Computed values

1. Zr2VWSe8, isolated sheet, +3.6% in-plane biaxial strain: PBEsol (remark: not the ground state; doubtful) net moment 0.15 μB/atom
2. 6H-carborundum, initial space group P63mc, form 1: WC energy relative to the P3m1 structure -0.23 meV/atom
3. Hf2TiCN2 (space group Imm2, No. 44), (001) biaxial strain, ε = +1.5%: r²SCAN calculated band gap 0.00 eV
4. K2Li3GaO4 (space group P21/c, No. 14): WC calculated smallest direct gap 3.357 eV
5. BiSbSe3 (space group C2, No. 5): PBEsol density 7.001 g/cm³, mean distance to the nearest neighbour 2.711 Å, lattice constant a 10.38 Å, lattice constant b 7.547 Å, lattice constant c 7.202 Å, β of the conventional cell 107.3 °
6. ordered Mg0.375Zn0.625O (space group P3m1, No. 156), P3m1-type order, 25% pairs of dissimilar atoms: HSE03 (remark: doubtful: it includes the strain energy of another functional's geometry) energy relative to the P3m1 order with 12% unlike pairs -1.402 meV/atom
7. GeSiO4 (space group P21/c), +2.25% uniaxial strain along [001]: rigid-ion Morse (force field) volume 9.0 Å³/atom
8. AuIn4 (space group Ccce, No. 68): PBEsol volume 24.2 Å³/atom
9. Sr2HfZrO6 (space group P4/mcc): PBE mean electron mass 0.67 m_e
10. Cu3Au-type Pt3Sn: PBE density of states within about 0.2 eV of the Fermi level 0.313 states/eV per atom, mean Fermi velocity 3.140 10⁵ m/s
11. zinc-blende ZnS (space group F-43m), +1.6% uniaxial strain along [111]: PBEsol volume 19.4 Å³/atom; vs measured: unstrained ZnS (F-43m): volume 19.78 Å³/atom (diffraction)
12. ZrSe2 (space group P21/c): SCAN (remark: doubtful: it includes the strain energy of another functional's geometry) energy relative to the Pca21 structure -33.70 meV/atom